Computed values

GFN1-xTB (tight binding) predicts that fcc Pt has a volume of 17.3 Å³ per atom. In experiments on it, the volume is 15.08 Å³/atom (diffraction).